formula	space group	system	method	remark	result	experiment
Sc2CS	P63/mmc, #194	(11-20) surface plane, 8.5 Å slab	PBEsol	-	EA 3.84 eV	-
Ir2ZrCa	P4/mmm, #123	(110) surface plane, 6.8 Å slab	r2SCAN+SOC	-	theoretical energy gap 0.00 eV	-
Cs3PS3	R3m, #160	neutral phosphorus-on-sulfur antisite defect, calculated in a cell of 28 atoms	HSE06	-	theoretical maximum gap around the Fermi energy 1.468 eV; theoretical E_LUMO − E_HOMO 1.468 eV; cell spin magnetic moment 1 Bohr magnetons; maximum spin magnetic moment on a single atom 0.182 Bohr magnetons	-
NiRu4Hf5	P4/mmm, #123	(110) surface plane, 9.0 Å slab	r2SCAN+rVV10	-	workfunction 4.44 eV	-
Zn2Ti3N	P4132, #213	(001) surface plane, 10.1 Å slab	LDA	-	workfunction 3.78 eV	-
Zr4BN3	Pm-3m, #221	neutral vacancy on the boron sublattice, calculated in a cell of 32 atoms	HSE06	-	density of states within about 0.4 eV of the Fermi energy 0.260 states/eV per atom	-
Nb5Se4	I4/m, #87	(101) surface plane, 9.7 Å slab	SG4	-	density of states within about 0.2 eV of the Fermi energy 0.707 states/eV per atom	-
BiCa2SbO6	R-3, #148	-	LDA	doubtful: it includes the strain energy of another functional's geometry	ΔEf -2.35 eV/atom	-
Sn4TiPd3La2	C222, #21	lead atom occupying a tin lattice site (site 2 of 3), 1 out of 12	HSE06	-	density of states within about 0.4 eV of the Fermi energy 0.384 states/eV per atom	-
Ti4N	Cmmm, #65	-	SOGGA	-	density of states within about 0.4 eV of the Fermi energy 0.909 states/eV per atom	-
Ni2LaBaAs2	P-3m1, #164	lead atom occupying an arsenic lattice site, 1 out of 8	r2SCAN+rVV10	-	energy of substitution 2.25 eV	-
TiHf3S8	P2, #3	tin atom occupying a hafnium lattice site (site 2 of 3), 1 out of 6	PBEsol	-	energy of substitution 3.74 eV	-
Ga5N2As2Sb	R3m, #160	silicon atom occupying an arsenic lattice site (site 1 of 2), 1 out of 8	HSE06	doubtful	cell spin magnetic moment 0.000 Bohr magnetons; maximum spin magnetic moment on a single atom 0.000 Bohr magnetons	-
GaPt3La2Si4	P-4m2, #115	neutral vacancy on the silicon sublattice (site 2 of 3), 30-atom cell, chemical potentials of the pure elements	BEEF-vdW	doubtful: it includes the strain energy of another functional's geometry	defect formation enthalpy ΔHf 1.42 eV	-
IrW3Ta4	Pmmm, #47	hafnium atom occupying a tantalum lattice site (next to 8 W), doped with 6.25% hafnium	optB88-vdW	-	density of states within about 0.4 eV of the Fermi energy 0.551 states/eV per atom	-
CuSbSnS4	Imma, #74	-	PBEsol	-	cell length a 7.428 Å; lattice parameter b 7.635 Å; lattice constant c 10.51 Å	-
Al2NP	R3m	(11-20) surface, 5.2 Å film	r2SCAN	-	avg. NN distance rNN 1.961 Å; film thickness measured between the outermost atomic centers 4.288 Å; shortest interatomic distance 1.800 Å	-
InPd2Ti2	P4/mbm, #127	-	PBEsol	-	bulk elastic modulus 148 GPa	-
CuIr2La2	Immm, #71	(100) surface plane, 6.4 Å slab	PBEsol	-	workfunction 3.16 eV	-
CuBaAs	P213, #198	(001) surface plane, 6.6 Å slab	PBEsol	-	ionization potential (IP) 2.82 eV	-
ZnCd2Mg2Te5	Cm, #8	neutral magnesium-on-zinc antisite defect, calculated in a cell of 40 atoms	r2SCAN	-	average displacement of first-nearest-neighbor atoms away from the defect site 0.096 Å; max. displacement of host atoms 0.107 Å	-
Ta4Sr5O15	P-3m1, #164	-	r2SCAN0	-	theoretical energy gap 5.52 eV	band gap = 4.75 eV (powder)
hcp Co	P63/mmc	-	PBEsol	-	cell length a 2.456 Å; lattice constant c 3.969 Å	a = 2.507, c = 4.069 Å (293 K)
MnCrSb2O8	Cmmm, #65	neutral chromium-on-antimony antisite defect, 24-atom cell, chemical potentials of the pure elements	PBEsol	not the ground state	defect formation enthalpy ΔHf -1.64 eV	-
Ga5NP4	Imm2, #44	(100) surface plane, 5.6 Å slab	r2SCAN	-	avg. NN distance rNN 2.169 Å; film thickness measured between the outermost atomic centers 4.365 Å; shortest interatomic distance 1.870 Å	-
CoMo4Ta5	-	(110) film, thickness ~9 Å, Pt replacing the outermost Co atoms	PBEsol	-	avg. NN distance rNN 2.664 Å; vertical distance between the top and bottom atoms 6.767 Å; distance from a substituted site to the nearest host atom in the film 2.663 Å	-
1T-TaTe2	P-3m1	-	r2SCAN+D3(BJ)	-	cell volume per atom 27.2 A^3/atom	TaTe2 (C2/m): volume = 26.32 Å³/atom (diffraction)
Sr4Zn	Pm-3m	neutral Sr vacancy (12-fold site), 35-atom cell	r2SCAN	-	average displacement of first-nearest-neighbor atoms away from the defect site 0.017 Å; max. displacement of host atoms 0.068 Å	-
Ni2Ti3Zr2	C2/m, #12	-	HSE06	-	density of states within about 0.2 eV of the Fermi energy 0.599 states/eV per atom	-
Ti4CoZn3	P4/mmm	(110) surface, 4.3 Å film	HSE06	-	density of states within about 0.2 eV of the Fermi energy 0.366 states/eV per atom; spin polarisation in the vicinity of the Fermi level 21.81 %; maximum spin magnetic moment on a single atom 1.644 Bohr magnetons	-
Au4Ag3	Immm	(010) surface, 10.2 Å film	LDA	doubtful: it includes the strain energy of another functional's geometry	surface energy 1.54 J/m²	-
Ru3Nb	I4/mmm, #139	(100) surface plane, 3.8 Å slab	HSE03	-	workfunction 4.14 eV	-